Relaxed structures from a DFT study of Te on Ge's site in Ge (Fd-3m)

They can include metastable forms, forms that only their symmetry keeps from distorting, and reference structures, such as a clean host or a free molecule. Many lattices were held, and may come from another functional.

A supercell with the defect (63 Ge and 1 Te atoms, charge +1, net moment 1 μB), relaxed in r2SCAN:
64
Lattice="0 0 11.3609 0 -11.3609 0 11.3609 0 0" pbc="T T T"
Te 0.71 -10.651 0.71
Ge 6.39 -10.652 0.71
Ge 3.588 -7.773 0.738
Ge 9.192 -7.773 0.681
Ge 0.709 -4.971 0.709
Ge 6.39 -4.972 0.709
Ge 3.589 -2.169 0.682
Ge 9.192 -2.168 0.737
Ge 4.987 -9.23 2.131
Ge 2.131 -6.374 2.131
Ge 7.797 -6.378 2.139
Ge 4.985 -3.564 2.139
Ge 10.65 -3.566 2.131
Ge 7.794 -0.711 2.131
Ge 10.503 -9.082 2.278
Ge 2.28 -0.858 2.278
Ge 9.193 -10.679 3.588
Ge 3.589 -10.623 3.589
Ge 0.739 -7.772 3.589
Ge 6.391 -7.806 3.555
Ge 3.556 -4.97 3.555
Ge 9.225 -4.971 3.555
Ge 0.683 -2.168 3.588
Ge 6.391 -2.136 3.555
Ge 2.131 -9.23 4.987
Ge 7.797 -9.223 4.983
Ge 4.972 -6.39 4.971
Ge 10.642 -6.377 4.983
Ge 2.14 -3.564 4.983
Ge 7.809 -3.553 4.972
Ge 4.985 -0.72 4.984
Ge 10.65 -0.712 4.987
Ge 0.71 -10.651 6.39
Ge 6.39 -10.651 6.39
Ge 3.555 -7.806 6.391
Ge 9.225 -7.806 6.389
Ge 0.71 -4.971 6.39
Ge 6.39 -4.971 6.389
Ge 3.556 -2.136 6.39
Ge 9.225 -2.136 6.39
Ge 4.983 -9.223 7.797
Ge 10.649 -9.23 7.793
Ge 2.138 -6.378 7.797
Ge 7.808 -6.389 7.808
Ge 4.972 -3.553 7.808
Ge 10.642 -3.564 7.797
Ge 2.131 -0.711 7.794
Ge 7.797 -0.72 7.797
Ge 3.588 -10.679 9.193
Ge 9.191 -10.623 9.192
Ge 0.681 -7.773 9.192
Ge 6.389 -7.806 9.224
Ge 3.555 -4.972 9.225
Ge 9.224 -4.97 9.224
Ge 0.737 -2.168 9.193
Ge 6.391 -2.137 9.225
Ge 2.277 -9.083 10.503
Ge 10.502 -0.857 10.502
Ge 7.793 -9.23 10.649
Ge 4.983 -6.378 10.641
Ge 10.649 -6.374 10.649
Ge 2.131 -3.567 10.65
Ge 7.797 -3.564 10.642
Ge 4.987 -0.712 10.649

A supercell with the defect (215 Ge and 1 Te atoms, charge +1, net moment 1 μB), relaxed in r2SCAN:
216
Lattice="0 0 17.0413 0 -17.0413 0 17.0413 0 0" pbc="T T T"
Te 0.709 -16.332 0.71
Ge 6.412 -16.333 0.708
Ge 12.051 -16.333 0.709
Ge 9.232 -13.487 0.71
Ge 14.87 -13.452 0.674
Ge 3.599 -13.445 0.738
Ge 0.711 -10.632 0.709
Ge 6.408 -10.638 0.713
Ge 12.061 -10.641 0.703
Ge 3.557 -7.811 0.71
Ge 9.232 -7.812 0.709
Ge 14.908 -7.811 0.709
Ge 0.712 -4.991 0.707
Ge 6.401 -4.981 0.706
Ge 12.058 -4.988 0.712
Ge 3.592 -2.172 0.68
Ge 14.864 -2.18 0.737
Ge 9.232 -2.137 0.709
Ge 4.997 -14.912 2.13
Ge 10.642 -14.905 2.136
Ge 7.815 -12.065 2.134
Ge 2.132 -12.043 2.129
Ge 13.47 -12.049 2.142
Ge 4.976 -9.225 2.133
Ge 10.646 -9.225 2.135
Ge 16.326 -9.222 2.136
Ge 2.134 -6.397 2.136
Ge 7.814 -6.393 2.135
Ge 13.485 -6.394 2.132
Ge 4.988 -3.568 2.145
Ge 10.645 -3.556 2.131
Ge 16.332 -3.576 2.129
Ge 7.818 -0.713 2.136
Ge 13.463 -0.712 2.129
Ge 16.179 -14.759 2.283
Ge 2.28 -0.86 2.293
Ge 14.87 -16.367 3.59
Ge 3.599 -16.303 3.597
Ge 9.232 -16.332 3.554
Ge 0.746 -13.451 3.591
Ge 6.401 -13.484 3.557
Ge 12.063 -13.488 3.553
Ge 3.561 -10.641 3.557
Ge 9.233 -10.649 3.553
Ge 14.909 -10.643 3.552
Ge 0.711 -7.811 3.554
Ge 6.395 -7.811 3.552
Ge 12.07 -7.812 3.552
Ge 3.553 -4.98 3.554
Ge 9.232 -4.975 3.552
Ge 14.904 -4.981 3.557
Ge 0.682 -2.179 3.597
Ge 6.4 -2.133 3.554
Ge 12.061 -2.141 3.557
Ge 2.132 -14.912 4.999
Ge 7.815 -14.908 4.977
Ge 13.47 -14.899 4.992
Ge 4.974 -12.066 4.975
Ge 10.647 -12.064 4.978
Ge 16.32 -12.049 4.992
Ge 2.132 -9.225 4.976
Ge 7.811 -9.228 4.974
Ge 13.485 -9.226 4.977
Ge 4.975 -6.393 4.977
Ge 10.649 -6.391 4.974
Ge 16.329 -6.394 4.976
Ge 2.141 -3.572 4.999
Ge 7.814 -3.554 4.976
Ge 13.487 -3.553 4.975
Ge 4.994 -0.719 4.998
Ge 10.645 -0.711 4.976
Ge 16.332 -0.711 4.999
Ge 0.711 -16.332 6.41
Ge 6.408 -16.328 6.403
Ge 12.061 -16.338 6.4
Ge 3.561 -13.484 6.4
Ge 9.233 -13.489 6.393
Ge 14.909 -13.489 6.398
Ge 0.717 -10.641 6.4
Ge 6.395 -10.648 6.393
Ge 12.071 -10.65 6.391
Ge 3.554 -7.81 6.394
Ge 9.232 -7.812 6.391
Ge 14.91 -7.812 6.392
Ge 0.708 -4.987 6.402
Ge 6.394 -4.973 6.392
Ge 12.069 -4.974 6.392
Ge 3.555 -2.133 6.4
Ge 9.231 -2.134 6.394
Ge 14.905 -2.141 6.4
Ge 4.976 -14.909 7.817
Ge 10.646 -14.906 7.816
Ge 16.326 -14.905 7.82
Ge 2.132 -12.065 7.817
Ge 7.811 -12.067 7.813
Ge 13.485 -12.064 7.816
Ge 4.971 -9.228 7.813
Ge 10.649 -9.229 7.813
Ge 16.327 -9.225 7.816
Ge 2.131 -6.394 7.819
Ge 7.811 -6.391 7.813
Ge 13.488 -6.391 7.812
Ge 4.974 -3.554 7.816
Ge 10.648 -3.552 7.813
Ge 16.33 -3.555 7.816
Ge 2.133 -0.713 7.821
Ge 7.815 -0.711 7.82
Ge 13.486 -0.711 7.816
Ge 3.557 -16.332 9.23
Ge 9.232 -16.332 9.229
Ge 14.908 -16.332 9.23
Ge 0.711 -13.487 9.23
Ge 6.395 -13.489 9.23
Ge 12.07 -13.489 9.229
Ge 3.554 -10.647 9.231
Ge 9.232 -10.65 9.23
Ge 14.91 -10.649 9.229
Ge 0.712 -7.812 9.229
Ge 6.393 -7.811 9.23
Ge 12.071 -7.812 9.229
Ge 3.554 -4.975 9.23
Ge 9.232 -4.973 9.23
Ge 14.909 -4.976 9.229
Ge 0.711 -2.137 9.23
Ge 6.395 -2.134 9.231
Ge 12.067 -2.134 9.23
Ge 2.134 -14.905 10.644
Ge 7.814 -14.906 10.648
Ge 13.485 -14.909 10.647
Ge 4.975 -12.065 10.648
Ge 16.329 -12.066 10.648
Ge 2.131 -9.223 10.648
Ge 16.326 -6.394 10.647
Ge 2.13 -3.554 10.649
Ge 13.485 -3.555 10.647
Ge 4.973 -0.71 10.649
Ge 10.642 -0.712 10.647
Ge 16.326 -0.714 10.644
Ge 10.649 -12.068 10.65
Ge 7.811 -9.229 10.65
Ge 13.488 -9.229 10.65
Ge 4.971 -6.391 10.651
Ge 10.649 -6.391 10.65
Ge 7.81 -3.552 10.651
Ge 0.712 -16.334 12.05
Ge 6.401 -16.335 12.06
Ge 12.058 -16.329 12.053
Ge 3.553 -13.487 12.062
Ge 9.232 -13.489 12.066
Ge 14.904 -13.484 12.06
Ge 0.708 -10.64 12.055
Ge 6.394 -10.649 12.068
Ge 12.069 -10.649 12.067
Ge 3.554 -7.811 12.066
Ge 9.232 -7.812 12.068
Ge 14.909 -7.812 12.066
Ge 0.713 -4.982 12.06
Ge 6.396 -4.976 12.065
Ge 12.07 -4.974 12.067
Ge 3.56 -2.14 12.061
Ge 9.231 -2.134 12.066
Ge 14.907 -2.134 12.06
Ge 4.988 -14.896 13.474
Ge 10.645 -14.91 13.485
Ge 16.332 -14.912 13.465
Ge 7.814 -12.065 13.487
Ge 13.487 -12.067 13.488
Ge 2.14 -12.043 13.469
Ge 4.974 -9.225 13.488
Ge 10.649 -9.229 13.49
Ge 16.33 -9.226 13.486
Ge 2.13 -6.393 13.488
Ge 7.81 -6.39 13.49
Ge 13.485 -6.394 13.487
Ge 4.974 -3.554 13.487
Ge 10.645 -3.554 13.487
Ge 16.316 -3.569 13.472
Ge 2.129 -0.71 13.467
Ge 7.813 -0.71 13.488
Ge 13.462 -0.72 13.467
Ge 3.592 -16.362 14.87
Ge 9.232 -16.332 14.904
Ge 14.864 -16.304 14.861
Ge 6.4 -13.487 14.909
Ge 12.061 -13.485 14.9
Ge 0.682 -13.445 14.863
Ge 3.555 -10.641 14.908
Ge 9.231 -10.647 14.908
Ge 14.904 -10.641 14.9
Ge 0.711 -7.812 14.904
Ge 6.395 -7.811 14.907
Ge 12.067 -7.811 14.907
Ge 3.56 -4.981 14.901
Ge 9.231 -4.975 14.907
Ge 14.907 -4.981 14.907
Ge 0.739 -2.172 14.869
Ge 6.4 -2.14 14.901
Ge 12.061 -2.135 14.906
Ge 2.28 -14.748 16.182
Ge 16.166 -0.861 16.18
Ge 7.818 -14.905 16.328
Ge 13.462 -14.913 16.329
Ge 10.645 -12.066 16.33
Ge 4.994 -12.043 16.323
Ge 16.332 -12.043 16.33
Ge 2.133 -9.221 16.328
Ge 7.814 -9.222 16.331
Ge 13.486 -9.225 16.331
Ge 4.973 -6.393 16.332
Ge 10.642 -6.394 16.33
Ge 16.326 -6.397 16.327
Ge 2.129 -3.574 16.332
Ge 7.812 -3.554 16.331
Ge 13.462 -3.574 16.321
Ge 4.995 -0.709 16.332
Ge 10.641 -0.714 16.328

A supercell with the defect (63 Ge and 1 Te atoms, charge +1, net moment 1 μB), relaxed in HSE06 with r2SCAN's correction to the forces for the k-mesh:
64
Lattice="0 0 11.3504 0 -11.3504 0 11.3504 0 0" pbc="T T T"
Te 0.719 -10.649 0.701
Ge 6.385 -10.641 0.709
Ge 3.586 -7.764 0.738
Ge 9.189 -7.77 0.68
Ge 0.71 -4.966 0.709
Ge 6.387 -4.968 0.709
Ge 3.583 -2.164 0.684
Ge 9.183 -2.166 0.737
Ge 4.981 -9.22 2.131
Ge 2.13 -6.366 2.131
Ge 7.792 -6.374 2.137
Ge 4.979 -3.559 2.137
Ge 10.638 -3.562 2.13
Ge 7.785 -0.71 2.13
Ge 10.506 -9.086 2.264
Ge 2.271 -0.851 2.28
Ge 9.189 -10.671 3.58
Ge 3.586 -10.613 3.587
Ge 0.74 -7.769 3.582
Ge 6.387 -7.799 3.552
Ge 3.554 -4.963 3.552
Ge 9.217 -4.968 3.552
Ge 0.681 -2.166 3.586
Ge 6.383 -2.134 3.552
Ge 2.13 -9.219 4.985
Ge 7.793 -9.214 4.976
Ge 4.967 -6.382 4.968
Ge 10.632 -6.373 4.977
Ge 2.136 -3.558 4.98
Ge 7.801 -3.548 4.968
Ge 4.978 -0.717 4.981
Ge 10.639 -0.71 4.984
Ge 0.71 -10.641 6.385
Ge 6.387 -10.642 6.383
Ge 3.553 -7.798 6.387
Ge 9.217 -7.799 6.382
Ge 0.711 -4.968 6.382
Ge 6.385 -4.966 6.384
Ge 3.552 -2.132 6.385
Ge 9.217 -2.135 6.386
Ge 4.978 -9.214 7.791
Ge 10.638 -9.22 7.788
Ge 2.136 -6.37 7.792
Ge 7.801 -6.382 7.802
Ge 10.633 -3.56 7.79
Ge 4.966 -3.548 7.803
Ge 2.127 -0.709 7.791
Ge 7.789 -0.718 7.792
Ge 3.583 -10.666 9.186
Ge 9.183 -10.614 9.184
Ge 0.681 -7.765 9.184
Ge 6.383 -7.798 9.216
Ge 3.552 -4.966 9.218
Ge 9.217 -4.964 9.215
Ge 0.734 -2.165 9.186
Ge 6.384 -2.133 9.217
Ge 2.271 -9.07 10.499
Ge 10.491 -0.851 10.498
Ge 7.785 -9.22 10.64
Ge 4.978 -6.37 10.633
Ge 10.639 -6.366 10.64
Ge 2.127 -3.56 10.642
Ge 7.789 -3.559 10.633
Ge 4.979 -0.708 10.641

A supercell with the defect (63 Ge and 1 Te atoms, charge +1, net moment 1 μB), relaxed in PBEsol with r2SCAN's correction to the forces for the k-mesh:
64
Lattice="0 0 11.4023 0 -11.4023 0 11.4023 0 0" pbc="T T T"
Te 0.695 -10.671 0.731
Ge 6.414 -10.69 0.712
Ge 3.599 -7.807 0.742
Ge 9.222 -7.795 0.682
Ge 0.713 -4.988 0.712
Ge 6.41 -4.984 0.712
Ge 3.606 -2.181 0.669
Ge 9.232 -2.173 0.742
Ge 5.006 -9.26 2.142
Ge 2.136 -6.394 2.139
Ge 10.685 -3.579 2.141
Ge 7.821 -0.709 2.14
Ge 7.821 -6.395 2.15
Ge 4.997 -3.57 2.151
Ge 10.525 -9.098 2.304
Ge 2.283 -0.857 2.265
Ge 3.599 -10.659 3.596
Ge 9.222 -10.72 3.607
Ge 0.745 -7.795 3.607
Ge 6.416 -7.833 3.569
Ge 3.57 -4.991 3.566
Ge 9.26 -4.99 3.569
Ge 0.682 -2.173 3.595
Ge 6.418 -2.143 3.566
Ge 2.136 -9.263 5.008
Ge 7.821 -9.252 5.007
Ge 4.989 -6.41 4.992
Ge 10.678 -6.395 5.007
Ge 2.146 -3.574 4.997
Ge 7.836 -3.563 4.992
Ge 5 -0.721 4.998
Ge 10.688 -0.71 5.008
Ge 0.713 -10.69 6.414
Ge 6.41 -10.69 6.418
Ge 3.57 -7.836 6.411
Ge 9.259 -7.834 6.412
Ge 0.714 -4.985 6.417
Ge 6.416 -4.991 6.411
Ge 3.574 -2.148 6.406
Ge 9.261 -2.145 6.411
Ge 4.996 -9.251 7.832
Ge 10.685 -9.261 7.822
Ge 2.146 -6.405 7.828
Ge 7.835 -6.411 7.839
Ge 4.99 -3.566 7.836
Ge 10.676 -3.572 7.831
Ge 2.141 -0.717 7.814
Ge 7.83 -0.722 7.828
Ge 3.606 -10.733 9.221
Ge 9.232 -10.66 9.229
Ge 0.682 -7.807 9.23
Ge 0.755 -2.181 9.221
Ge 6.417 -7.836 9.258
Ge 3.574 -4.996 9.254
Ge 9.261 -4.992 9.258
Ge 6.42 -2.149 9.254
Ge 2.283 -9.137 10.545
Ge 10.562 -0.857 10.545
Ge 7.821 -9.262 10.693
Ge 5.001 -6.404 10.681
Ge 10.688 -6.394 10.692
Ge 2.141 -3.588 10.686
Ge 7.83 -3.574 10.68
Ge 5.013 -0.716 10.686
